First-principles data

Sn3Ge3Si6N16 (P1, no. 1) was studied in HSE06@PBE, where its calculated electronic band gap equals 4.04 eV.

Within DFT (PBE), Li2AgSb (Cmcm) (+0.8% biaxial strain in the (001) plane) is found to have a volume per atom of 21.0 A^3/atom. In the lab, unstrained Li2AgSb (F-43m) shows a volume of 17.83 Å³/atom (diffraction).